## Ga₃RhSr (I4mm, tetragonal), (100) surface, 13.0 Å thick film
rev-vdW-DF2 results
density of states within about 0.2 eV of the Fermi level: 0.564 states/eV per atom

## GeO₄Ti (P2₁2₁2, orthorhombic), neutral vacant O site (next to 1 Ge and 2 Ti), 24-site supercell
r2SCAN results
calculated widest gap near the Fermi level: 1.665 eV
calculated gap between filled and empty levels: 1.665 eV

## ClF₂GeRb (P2₁/m, monoclinic), (010) surface, 12.0 Å thick film
optB88-vdW results
remark: doubtful: it includes the strain energy of another functional's geometry
surface energy: 0.27 J/m²

## ScFeAl (Amm2), neutral Fe vacancy (site 2 of 3), 36-atom cell
r2SCAN results
density of states within about 0.4 eV of the Fermi level: 0.631 states/eV per atom
spin polarisation near the Fermi level: -26.97 %
net spin moment of the cell: 17.35 μB
largest spin moment on one atom: 2.533 μB

## monoclinic wolframite-type CuWO4 (P2/c)
AM05 results
remark: not the ground state; doubtful: the smearing may have much effect on the result
largest spin moment on one atom: 0.012 μB
experiment: CuWO4 (P-1): ordered moment 0.67 μB (for Cu)

## GdS₂Tl (R-3m, rhombohedral), P replacing S, 7.14% P doping
HSE06 results
remark: doubtful
net spin moment of the cell: 48.25 μB
largest spin moment on one atom: 6.865 μB

## Hf2CrIn (P4/mmm)
PBEsol results
density of states within about 0.4 eV of the Fermi level: 0.746 states/eV per atom

## Rh3Pd (I4/mmm), neutral Rh vacancy (site 2 of 2), 32-atom cell, Pd-rich
PBEsol results
remark: doubtful
formation energy: 1.77 eV

## CuOSeY (P4/nmm, tetragonal), (100) surface, 7.7 Å thick film
mBEEF results
electron affinity: 2.46 eV

## germanium(IV) selenide (GeSe₂) (I-42d, tetragonal), Ag replacing Ge, 1 of 10 replaced
r2SCAN results
substitution energy: 2.88 eV

## Ga₂Ni₈Sb (C2/m, monoclinic)
PBEsol results
density of states within about 0.4 eV of the Fermi level: 0.916 states/eV per atom
shear modulus (Hill average): 62.82 GPa
Young's modulus (Hill average): 170.0 GPa
Poisson's ratio (Hill average): 0.353
longitudinal speed of sound in a polycrystal: 5.407 km/s
transverse speed of sound in a polycrystal: 2.576 km/s

## Ag₃CuO₂ (R-3m, rhombohedral)
r2SCAN results
remark: doubtful: two programs disagree under PBEsol
lattice constant c: 7.100 Å